| formula | symmetry | case | experimental value | functional | result |
|---|---|---|---|---|---|
| NiPtZr₂Si₄ | Pm | (001) in-plane biaxial strain of +2% | - | DFT (PBE) | electronic density of states near the Fermi level (within about 0.2 eV) 0.326 states/eV per atom; strain energy per atom 8.128 meV/atom; mean in-plane stress (negative in compression) 4.146 GPa |
| Heusler Pd₂LiGe | - | - | - | PBE+rVV10L | electronic density of states near the Fermi level (within about 0.2 eV) 0.456 states/eV per atom; ⟨vF⟩ 7.060 10⁵ m/s |
| ordered Si₀.₅Ge₀.₂₅Sn₀.₂₅ | Pmma | - | - | SCAN | electronic density of states near the Fermi level (within about 0.2 eV) 0.093 states/eV per atom |
| ordered Si₀.₅Ge₀.₃Sn₀.₂ | R3m | - | - | DFT (PBEsol) | electronic density of states near the Fermi level (within about 0.2 eV) 0.192 states/eV per atom |
| half-Heusler PdMnSb | - | - | ordered moment = 3.95 μB (for Mn, XMCD sum rules) | DFT (PBEsol) | electronic density of states near the Fermi level (within about 0.2 eV) 0.308 states/eV per atom; ⟨vF⟩ 7.425 10⁵ m/s; spin polarization near EF 50.05 %; largest on-site spin moment 3.824 Bohr magnetons |
| CdI2-type iron(II) iodide | - | - | ordered moment = 3.7 μB (for Fe) | DFT-LDA | electronic density of states near the Fermi level (within about 0.2 eV) 1.262 states/eV per atom; ⟨vF⟩ 0.857 10⁵ m/s; spin polarization near EF -97.96 %; largest on-site spin moment 3.234 Bohr magnetons |
| Ti2W | Cmmm | on the lattice of Hf2W | - | DFT (r2SCAN) | electronic density of states near the Fermi level (within about 0.2 eV) 1.863 states/eV per atom |
| yttrium nickel borocarbide | I4/mmm | -1% strain applied along the [001] axis | - | DFT (r2SCAN) | electronic density of states near the Fermi level (within about 0.2 eV) 0.445 states/eV per atom |